DFT results

TPSS gives rock-salt ScN a volume of 11 Å³/atom. As measured, it has a volume of 11.46 Å³/atom (diffraction). SOGGA predicts that BaSnN2 (I-42d) has a mean electron mass of 0.28 m_e.